Computed values

Within r2SCAN+rVV10, the (10$\bar{1}$1) facet of Pd$_2$Ni$_2$Zn$_3$ intermetallic in R$\bar{3}$m (d$_{slab}$ = 7.0 Å) is found to have a work function of 4.31 eV.
Sr substituting for La in tetragonal LaVO4 in I41/amd (1 in 6) was studied in r2SCAN meta-GGA, where its lattice parameter a equals 7.471 Å, its lattice parameter c equals 6.569 Å, its mean distance between the dopant and its 8 nearest neighbours equals 2.563 Å and its relative change in volume per atom equals 0.501 %.
Nb2Ta3Al in R-3m was studied in HSE06 hybrid DFT (remark: doubtful: it includes the strain energy of another functional's geometry), where its ΔH$_f$ equals 0.03 eV atom⁻¹.
Within GGA-PBEsol, the (0001) facet of Ti$_3$Mo$_2$ intermetallic in R$\bar{3}$m (d$_{slab}$ = 4.6 Å) is found to have a work function of 3.75 eV.
The (110) facet of rubidium cadmium zinc oxide (Rb$_2$CdZn$_2$O$_4$) in C2/m (d$_{slab}$ = 6.5 Å) was studied in HSE06 hybrid DFT, where its E$_{vac}$ − E$_{VBM}$ equals 4.76 eV.
A P atom occupying a Se lattice site (PSe) in rhodium bismuth selenide (Rh$_3$Bi$_2$Se$_2$) in C2/m (P doping level: 12.5%) was studied in r2SCAN meta-GGA, where its density of electronic states g(E) within roughly 0.4 eV on either side of the Fermi level equals 0.472 states/eV per atom.
PdNi2P in Cmcm was studied in HSE06 hybrid DFT, where its calculated electronic band gap equals 0.00 eV.
Within r2SCAN+rVV10+SOC, a neutral Te-on-Pb antisite (next to 2 S and 4 Te) in Pb2STe in P-1 (32-atom cell, from the pure elements) (remark: doubtful: it includes the strain energy of another functional's geometry) is found to have an energy of formation of 1.32 eV.
Cd$_3$Hg$_2$Se$_2$Te$_3$ in Cm was studied in r2SCAN meta-GGA, where its direction-averaged hole mass m$_h$ (harmonic mean) equals 0.158 mₑ.
Within GGA-PBEsol, cesium aluminum telluride (CsAlTe$_2$) in I4/mcm is found to have a mean atomic volume of 35.7 Å^3/atom.
Within r2SCAN+rVV10, a neutral Fe vacancy in FeCo2Pt in P4/mmm (32-atom cell) is found to have a density of electronic states g(E) within roughly 0.4 eV on either side of the Fermi level of 0.733 states/eV per atom, a spin polarisation near the Fermi level of -65.86 %, a total magnetization of the cell of 54.9 Bohr magnetons and a highest spin moment of any atom of 3.215 Bohr magnetons.
Within DFT-LDA, a Pb atom occupying an In lattice site (PbIn) (site 1 of 2) in Mg$_{12}$AuIn$_3$ intermetallic in P4/mmm (1 in every 6 substituted) is found to have a density of electronic states g(E) within roughly 0.4 eV on either side of the Fermi level of 0.420 states/eV per atom.
Within r2SCAN+rVV10, a Pb atom occupying a Cu lattice site (PbCu) in stannite-type Cu$_2$CoSnSe$_4$ (1 in every 8 substituted) is found to have a substitution energy E$_{sub}$ of 1.15 eV.
Within GGA-PBEsol, TaV4Ni in Cmmm is found to have a mean atomic volume of 13.3 Å^3/atom.
the (001) RuGeSi surface in P4/nmm (d$_{slab}$ = 10.7 Å) was studied in HSE06 hybrid DFT (remark: doubtful), where its work function equals 4.68 eV.
beta-CsBiS$_2$ was studied in HSE06 hybrid DFT, where its mean atomic volume equals 35.2 Å^3/atom.
Within MACE-MPA-0+D3(BJ) (machine-learned potential), a neutral native Tl interstitial (Tl$_{\mathrm{i}}$) in thallium gold oxide (TlAu$_3$O$_6$) in C2/m (30-atom cell, chemical potentials of the pure elements) is found to have an energy of formation of 1.15 eV.
Within DFT-LDA, a Ti atom occupying a Ru lattice site (TiRu) in yttrium ruthenium silicide (YRuSi) in P4/nmm (1 in every 8 substituted) (remark: doubtful: it includes the strain energy of another functional's geometry) is found to have a substitution energy E$_{sub}$ of 1.02 eV.
Within r2SCAN meta-GGA, the (010) facet of scandium aluminum nitride (Sc$_5$AlN$_6$) in Cmmm (d$_{slab}$ = 6.6 Å) is found to have an E$_{vac}$ − E$_{CBM}$ of 2.40 eV.
Within LC-ωPBE, Zn4STeSe2 in Pm is found to have a strong optical absorption onset E$_{onset}$ at 10 μm⁻¹ of 7.417 eV, a spectral reflectance at 589 nm of 12.20 %, a refractive index n (λ = 589 nm) of 2.074, an imaginary part of the refractive index at 589 nm of 0.000, a refractive index n (λ = 193 nm) of 2.441 and an imaginary part of the refractive index at 193 nm of 0.000.
Within PET-MAD-S 1.6 (machine-learned potential), the neutral Si vacancy (VSi) (site 2 of 8) in SiGe in R3m (silicon-rich, 48 atoms/cell) is found to have an energy of formation of 3.20 eV.
Within DFT-LDA, a Cd atom occupying an In lattice site (CdIn) (10-fold site) in Zn$_2$In$_3$ intermetallic in P6$_3$/mmc (1 in every 18 substituted) is found to have a density of electronic states g(E) within roughly 0.4 eV on either side of the Fermi level of 0.371 states/eV per atom.
Within rVV10, Sb$_2$SeTe$_2$ in P$\bar{1}$ is found to have an incompressibility of 35 GPa. Measurements on Sb2SeTe2 (R-3m) find a bulk modulus of 44 GPa (powder, high-pressure X-ray diffraction).
A N atom occupying an O lattice site (NO) (site 3 of 3) in Gd$_2$Ge$_2$O$_7$ in C2/m (1 in every 21 substituted) was studied in GGA-PBEsol, where its total magnetization of the cell equals 43 Bohr magnetons and its highest spin moment of any atom equals 6.862 Bohr magnetons.
PtPd2In in P4/mmm was studied in PBEsol+DMFT, where its largest lasting magnetic moment of any d shell in the paramagnetic regime equals 0.037 Bohr magnetons and its largest unscreened (instantaneous) d-shell local moment equals 0.712 Bohr magnetons.
the (110) Hg$_2$SeTe surface in I$\bar{4}$2d (d$_{slab}$ = 4.5 Å) was studied in HSEsol, where its E$_{vac}$ − E$_{VBM}$ equals 5.68 eV.
Within r2SCAN meta-GGA, a Bi atom occupying a Ge lattice site (BiGe) in α-GeS (1 in every 16 substituted) (remark: doubtful: it includes the strain energy of another functional's geometry) is found to have a substitution energy E$_{sub}$ of 0.77 eV.
Within HSE06 hybrid DFT, Te substituting for Se (site 4 of 4) in Mo2RuSe4 in P-1 (1 in 16) is found to have a substitution energy E$_{sub}$ of 0.62 eV.
BaPbFeNbO$_6$ in F$\bar{4}$3m was studied in MGGAC (remark: doubtful), where its direction-averaged hole mass m$_h$ (harmonic mean) equals 0.715 mₑ.
Within GGA-PBEsol, the (001) facet of erbium titanium silicide (ErTiSi) in P4/nmm (d$_{slab}$ = 7.5 Å) is found to have a net magnetization of 0.74 μ_B/atom.
Within MS1, a S atom occupying a P lattice site (SP) (site 1 of 2) in strontium phosphide (SrP) in P$\bar{6}$2m (1 in every 18 substituted) (remark: doubtful: it includes the strain energy of another functional's geometry) is found to have a substitution energy E$_{sub}$ of -0.49 eV.
Within r2SCAN meta-GGA, strontium yttrium silver selenide (SrYAgSe$_3$) in Cmcm is found to have a lattice parameter a of 4.182 Å, a cell parameter along the b axis of 13.82 Å and a lattice parameter c of 10.71 Å.